Simulation summary

[DFT-PBEsol] ordered Ba₀.₅Sr₀.₅Nb₂O₆ in P2/m: calculated band gap = 2.59 eV; vs expt.: Ba0.5Sr0.5Nb2O6 (tetragonal tungsten bronze, P4bm): band gap = 3.26 eV (ceramic, spectroscopic ellipsometry)
[rev-vdW-DF2] IF5 in Cmc21, +2% biaxial strain in the (001) plane: mean atomic volume = 17.1 Å³/atom; vs expt.: unstrained IF5 (C2/c): volume = 15.91 Å³/atom (diffraction)
[SOGGA] CeFe3B2 in P6/mmm: mean atomic volume = 10.6 Å³/atom
[hybrid DFT (HSE06)] cubic perovskite SrFeO3 in Pm-3m, +2% biaxial strain in the (001) plane: total magnetic moment per atom = 0.80 μ_B/atom; vs expt.: unstrained SrFeO3 (Pm-3m): saturation moment per atom = 0.7 μB (in a saturating field, 4 K, pulsed-field magnetization along [111])